Calculated properties

calcium bromide chloride (CaBrCl) (Pmn2₁) by r²SCAN → magnetization M 0.00 μB/atom
CaNiGeH (P4/nmm) by r²SCAN → intrinsic resistivity at 300 K 26.4 μΩ cm
tantalum dihydride (TaH₂) (Pnma) by r²SCAN → atomic volume 7.6 Å³ per atom
Pd₂As (Cmc2₁) by r²SCAN → spectral bandwidth of optical hyperbolicity 0.00 eV, C* 2, L* colour parameter 80, CIELAB red–green component 1, color coordinate b* 1, lowest principal plasma energy 2.89 eV
LuCoGa5 (P4/mmm) by PBEsol → intrinsic resistivity at 300 K 12.7 μΩ cm
Zr3Sn (Pm-3m) by r²SCAN → atomic volume 22.3 Å³ per atom [experiment: Zr3Sn (Pm-3n): volume 22.31 Å³/atom (diffraction)]
Cs₂KZnH₅ (I4/mcm) by HSE06 → computed Eg 3.40 eV
Ti₂Os₃Sb₂ (R3m), temperature: 300 by Boltzmann equation in PET-MAD, on a structure that the potential relaxed and DFT didn't → orientationally averaged κph at T = 300 K from the BTE with MLIP force constants 9.90 W m-1 K-1, largest principal value of the lattice thermal conductivity tensor at 300 K (machine learning interatomic potential, phonon BTE) 10.92 W m-1 K-1, lattice thermal conductivity along the least conductive direction at 300 K (BTE, machine-learned potential) 7.85 W m-1 K-1, anisotropy factor κ_lat(max)/κ_lat(min) at T = 300 K from the BTE with MLIP force constants 1.39, MLIP-BTE average κ_lat at 300 K with no isotope scattering 10.02 W m-1 K-1, average phonon linewidth-to-frequency ratio at 300 K from the Boltzmann transport equation with a machine-learned interatomic potential 0.6 %
LiYAu2 (Fm-3m) by r²SCAN → atomic volume 19.9 Å³ per atom
bismuth oxide iodate (BiO(IO₃)) (Pca2₁) by r2SCAN+rVV10 (remark: without LO-TO splitting) → highest phonon wavenumber at q = 0 (without LO–TO splitting) 779 cm-1
CaBi₂Br₂ (P3̄m1) by HSE06 → computed Eg 1.00 eV
Pd₂InTe (Fm3̄m) by r2SCAN+rVV10, from the optical spectrum → free-carrier plasma energy 4.69 eV